Calculated properties

Crystal & Symmetry & Method & Remark & Result & experiment \\
\hline
(001)-oriented orthorhombic SnK$_4$Se$_4$ surface & Pnma & r²SCAN & perhaps lowered by a distortion & surface energy σ 0.25 J/m^2 & - \\
(0001)-oriented ilmenite-type SnCaO$_3$ surface & - & r²SCAN & - & E$_{vac}$ − E$_{VBM}$ 4.40 eV & SnCaO3 (Pnma): ionisation energy = 8.207 eV (film, 17 nm, in situ UPS) \\
orthorhombic ThTb$_6$Se$_8$ & Cmmm & r²SCAN & - & bulk modulus B$_0$ 74 GPa & - \\
(20$\bar{2}$3)-oriented hexagonal InHf$_2$ surface & P6$_3$/mmc & r²SCAN & - & surface energy σ 1.58 J/m^2 & - \\